- PoZn (space group F-43m, #216): hybrid DFT (HSE06) calculated E$_g$ 0.4 eV
- Cr$_5$Sc (space group C2/m, #12), cell parameters taken from ScMo$_5$: DFT (r2SCAN) (remark: doubtful) average nearest-neighbor distance ⟨d$_{NN}$⟩ 2.661 Å, average first-shell bond length around the Cr site 2.921 Å
- Al$_5$Pt$_2$Ta (space group I4/mmm, #139), cell parameters taken from TaNi$_2$Al$_5$: r²SCAN+rVV10 density of states N(E) averaged over approximately E$_F$ ± 0.2 eV 0.368 states/eV per atom
- GaP$_3$Ta$_8$ (space group P422, #89): GAM cell volume per atom 15 Å^3/atom
- CoFeNi$_2$ (space group I-4m2, #119): DFT-PBEsol cell volume per atom 11 Å^3/atom
- AuIn$_4$La$_{12}$Pd (space group P-62m, #189): hybrid DFT (HSE06) calculated E$_g$ 0.0 eV
- In2O3 (space group Pbcn): DFT (r2SCAN) lattice parameter a 7.991 Å, lattice constant b 5.527 Å, c 5.621 Å, crystal density 7.427 g/cm3, average nearest-neighbor distance ⟨d$_{NN}$⟩ 2.146 Å; vs measured: a = 7.929, b = 5.482, c = 5.59 Å (powder, on the paper's own axes); In2O3 (phase not stated): density 7.179 g/cm³ (cubic)
- moganite (O$_2$Si), -1.6% (010) biaxial strain: DFT-PBEsol cell volume per atom 13 Å^3/atom; vs measured: unstrained O2Si (C2/c): volume 12.67 Å³/atom (298 K, diffraction)